Cr1 S4 Ta1 [P-6m2, #187] (external pressure of 1 GPa) was studied in rev-vdW-DF2, where its length of lattice vector a equals 3.182 Å, its cell length c equals 11.87 Å, its D_calc equals 5.764 g/cc, its mean nearest-neighbour distance equals 2.385 Å, its d_min(Cr–first shell) equals 2.325 Å and its longest Cr bond length in the first coordination shell equals 2.325 Å.
Within GGA-PBE, Ge2 Hf1 O6 Ti1 [Pmm2, #25] is found to have a length of lattice vector a of 3.909 Å, a lattice parameter b of 7.739 Å, a cell length c of 4.467 Å, a D_calc of 5.745 g/cc and a mean nearest-neighbour distance of 1.962 Å.
Within r2SCAN+D3(BJ), Cd1 Cu2 O4 Sn1 [I4mm, #107] (external pressure of 10 GPa) is found to have a length of lattice vector a of 5.460 Å, a cell length c of 6.045 Å, a D_calc of 7.782 g/cc, a mean nearest-neighbour distance of 2.027 Å, a d_min(Cd–first shell) of 2.377 Å and a longest Cd bond length in the first coordination shell of 2.377 Å.
Al1 Ga1 In2 O6 [Cm, #8] (ε_[010] = +1.5%, uniaxial) was studied in LDA, where its length of lattice vector a equals 11.83 Å, its lattice parameter b equals 3.180 Å, its cell length c equals 5.930 Å, its D_calc equals 6.330 g/cc, its mean nearest-neighbour distance equals 1.911 Å and its d_min(O–first shell) equals 1.812 Å.
Within r²SCAN, Cd2 S1 Se1 [P-4m2, #115] is found to have a length of lattice vector a of 4.251 Å, a cell length c of 6.007 Å, a D_calc of 5.138 g/cc and a mean nearest-neighbour distance of 2.582 Å.
Within PBE+U, Mg4ScCrO7 [P63/mmc] is found to have a length of lattice vector a of 3.317 Å and a cell length c of 32.65 Å.
B4 Fe3 Ni1 [Pm, #6] (biaxial ε∥ = +1.6%, (010) plane) was studied in GGA-PBE, where its length of lattice vector a equals 4.057 Å, its lattice parameter b equals 2.914 Å, its cell length c equals 5.501 Å, its D_calc equals 6.880 g/cc, its mean nearest-neighbour distance equals 1.960 Å and its d_min(Fe–first shell) equals 2.118 Å.
Within GGA-PBE, Fe2 Mn1 Ni3 [P4/mmm, #123] is found to have a length of lattice vector a of 2.519 Å, a cell length c of 10.74 Å, a D_calc of 8.346 g/cc and a mean nearest-neighbour distance of 2.519 Å.
Within r²SCAN, Ge2 Si1 Sn1 [Pm, #6] (biaxial ε∥ = +1.5%, (100) plane) is found to have a length of lattice vector a of 7.094 Å, a lattice parameter b of 4.184 Å, a cell length c of 10.26 Å, a D_calc of 4.777 g/cc, a mean nearest-neighbour distance of 2.475 Å and a d_min(Sn–first shell) of 2.583 Å.
In experiments on AgF (Fm-3m), a = 4.93 Å (NaCl type) and the density is 7.076 g/cm³ (293 K). rock-salt AgF [Fm-3m, #225] was studied in LDA, where its length of lattice vector a equals 4.788 Å, its D_calc equals 7.677 g/cc, its mean nearest-neighbour distance equals 2.394 Å, its d_min(F–first shell) equals 2.394 Å and its longest F bond length in the first coordination shell equals 2.394 Å.
Within GGA-PBEsol, Ge1 Sc2 Te4 [I-4m2, #119] (biaxial ε∥ = +2.4%, (001) plane) is found to have a length of lattice vector a of 5.972 Å, a cell length c of 11.48 Å, a D_calc of 5.460 g/cc, a mean nearest-neighbour distance of 2.867 Å, a d_min(Sc–first shell) of 2.834 Å and a longest Sc bond length in the first coordination shell of 2.986 Å.
Pb2 S1 Se1 [P4/mmm, #123] (external pressure of 2 GPa) was studied in r²SCAN, where its length of lattice vector a equals 4.252 Å, its cell length c equals 6.010 Å, its D_calc equals 8.029 g/cc, its mean nearest-neighbour distance equals 3.005 Å, its d_min(Se–first shell) equals 3.005 Å and its longest Se bond length in the first coordination shell equals 3.007 Å.
Within GGA-PBE, In2 N1 P1 [P3m1, #156] (external pressure of 3 GPa) is found to have a length of lattice vector a of 3.822 Å, a cell length c of 6.377 Å, a D_calc of 5.654 g/cc, a mean nearest-neighbour distance of 2.269 Å, a d_min(P–first shell) of 2.459 Å and a longest P bond length in the first coordination shell of 2.545 Å.
Within GGA-PBEsol, Nb3 O8 W1 [Immm, #71] (external pressure of 10 GPa) is found to have a length of lattice vector a of 5.582 Å, a lattice parameter b of 6.896 Å, a cell length c of 6.915 Å, a D_calc of 7.368 g/cc, a mean nearest-neighbour distance of 1.971 Å and a d_min(Nb–first shell) of 1.969 Å.
Within GGA-PBEsol, Co1 Cu1 Ge1 Si1 [Pmc2_1, #26] (ε_[010] = +2.4%, uniaxial) is found to have a length of lattice vector a of 3.377 Å, a lattice parameter b of 5.868 Å, a cell length c of 5.269 Å, a D_calc of 7.100 g/cc, a mean nearest-neighbour distance of 2.311 Å and a d_min(Ge–first shell) of 2.338 Å.
Within GGA-PBE, In1 N4 Sc2 Y1 [I-4m2, #119] is found to have a length of lattice vector a of 4.679 Å, a cell length c of 9.338 Å, a D_calc of 5.681 g/cc, a mean nearest-neighbour distance of 2.264 Å, a d_min(N–first shell) of 2.221 Å and a longest N bond length in the first coordination shell of 2.447 Å.
Within PBE+D3(BJ), InGaS2 [P-6m2] is found to have a length of lattice vector a of 3.733 Å, a cell length c of 15.83 Å, a D_calc of 4.324 g/cc, a mean nearest-neighbour distance of 2.445 Å, a d_min(In–first shell) of 2.499 Å and a longest In bond length in the first coordination shell of 2.779 Å.
Within GGA-PBEsol, Ge1 Sc2 Se1 Te3 [Imm2, #44] (ε_[001] = +1.5%, uniaxial) is found to have a length of lattice vector a of 5.701 Å, a lattice parameter b of 5.793 Å, a cell length c of 11.39 Å, a D_calc of 5.511 g/cc, a mean nearest-neighbour distance of 2.756 Å and a d_min(Ge–first shell) of 2.573 Å.
Fe1 Li2 O3 [C2/m, #12] was studied in GGA-PBEsol, where its length of lattice vector a equals 4.864 Å, its lattice parameter b equals 8.413 Å, its cell length c equals 4.952 Å, its D_calc equals 4.092 g/cc, its mean nearest-neighbour distance equals 1.922 Å and its lattice parameter β (conventional cell) equals 109.4 °.
Ru5Pt [P-6m2] (-0.75% biaxial strain in the (0001) plane) was studied in GGA-PBE, where its length of lattice vector a equals 2.714 Å, its cell length c equals 13.12 Å, its D_calc equals 13.89 g/cc, its mean nearest-neighbour distance equals 2.638 Å, its d_min(Ru–first shell) equals 2.610 Å and its longest Ru bond length in the first coordination shell equals 2.790 Å.
Within GGA-PBEsol, Ga1 In1 O6 Sc2 [R3, #146] (biaxial ε∥ = -2.4%, (0001) plane) is found to have a length of lattice vector a of 5.162 Å, a cell length c of 14.49 Å, a D_calc of 5.518 g/cc, a mean nearest-neighbour distance of 1.998 Å, a d_min(O–first shell) of 1.944 Å and a longest O bond length in the first coordination shell of 2.271 Å.
Within r²SCAN, SnPbCd2Zn4Te8 [Pm] (+1.2% biaxial strain in the (010) plane) is found to have a length of lattice vector a of 8.964 Å, a lattice parameter b of 4.405 Å, a cell length c of 13.60 Å, a D_calc of 5.729 g/cc, a mean nearest-neighbour distance of 2.730 Å and a d_min(Te–first shell) of 2.633 Å.
Co11 In7 Mg2 [P2/m, #10] was studied in GGA-PBE, where its length of lattice vector a equals 7.177 Å, its lattice parameter b equals 4.322 Å, its cell length c equals 10.16 Å and its lattice parameter β (conventional cell) equals 91.90 °.
Ba2 O6 Ti1 Zr1 [P4/mmm, #123] (biaxial ε∥ = +2%, (001) plane) was studied in GGA-PBE, where its length of lattice vector a equals 5.939 Å, its cell length c equals 4.105 Å, its D_calc equals 5.846 g/cc, its mean nearest-neighbour distance equals 2.222 Å, its d_min(Ba–first shell) equals 2.937 Å and its longest Ba bond length in the first coordination shell equals 2.970 Å.
Within GGA-PBEsol, Al3 Ga1 N4 [Cm, #8] (biaxial ε∥ = +0.5%, (001) plane) is found to have a length of lattice vector a of 11.51 Å, a lattice parameter b of 3.146 Å, a cell length c of 5.409 Å, a D_calc of 3.988 g/cc, a mean nearest-neighbour distance of 1.901 Å and a d_min(Ga–first shell) of 1.936 Å.
Within PBE+U, EuCu4Ga2 [I4/mcm] is found to have a length of lattice vector a of 7.852 Å and a cell length c of 7.563 Å.
In the lab, B1 H4 Na1 O4 (P21/c) shows a = 6.143 Å (X-ray diffraction, on the paper's own axes). In the lab, B1 H4 Na1 O4 (P-1) at ambient pressure shows a density of 1.91 g/cm³ (293 K). B1 H4 Na1 O4 [P2_1/c, #14] (external pressure of 0.5 GPa) was studied in PBE+D3(BJ), where its length of lattice vector a equals 6.113 Å, its lattice parameter b equals 10.18 Å, its cell length c equals 5.881 Å, its D_calc equals 2.006 g/cc, its mean nearest-neighbour distance equals 1.168 Å and its d_min(Na–first shell) equals 2.282 Å.
Within GGA-PBE, Hf1 Mo2 N6 W3 [C2/m, #12] is found to have a length of lattice vector a of 14.94 Å, a lattice parameter b of 2.897 Å, a cell length c of 5.787 Å, a D_calc of 13.34 g/cc, a mean nearest-neighbour distance of 2.183 Å and a lattice parameter β (conventional cell) of 90.12 °.
Within GGA-PBEsol, MnFeCoNi5 [Pmm2] (+1.2% biaxial strain in the (001) plane) is found to have a length of lattice vector a of 3.516 Å, a lattice parameter b of 3.573 Å, a cell length c of 6.873 Å, a D_calc of 8.907 g/cc, a mean nearest-neighbour distance of 2.446 Å and a d_min(Fe–first shell) of 2.415 Å.
HfTi3O8 [C2/m] (-1.6% uniaxial strain along [001]) was studied in GGA-PBE, where its length of lattice vector a equals 9.465 Å, its lattice parameter b equals 6.093 Å, its cell length c equals 4.632 Å, its D_calc equals 5.596 g/cc, its mean nearest-neighbour distance equals 1.974 Å and its d_min(Ti–first shell) equals 1.952 Å.
Within GGA-PBE, Ho1 Mn6 Sn4 Zn2 [P6/mmm, #191] is found to have a length of lattice vector a of 5.363 Å and a cell length c of 8.925 Å.
In the lab, Cu2 Na2 O6 Te1 (C2/m) shows a = 5.702, b = 8.657, c = 5.939 Å (295 K, neutron powder diffraction, on the paper's own axes). Cu2 Na2 O6 Te1 [C2/m, #12] (ε_[001] = +1%, uniaxial) was studied in GGA-PBEsol, where its length of lattice vector a equals 5.806 Å, its lattice parameter b equals 8.643 Å, its cell length c equals 6.045 Å, its D_calc equals 4.792 g/cc, its mean nearest-neighbour distance equals 2.011 Å and its d_min(Cu–first shell) equals 1.957 Å.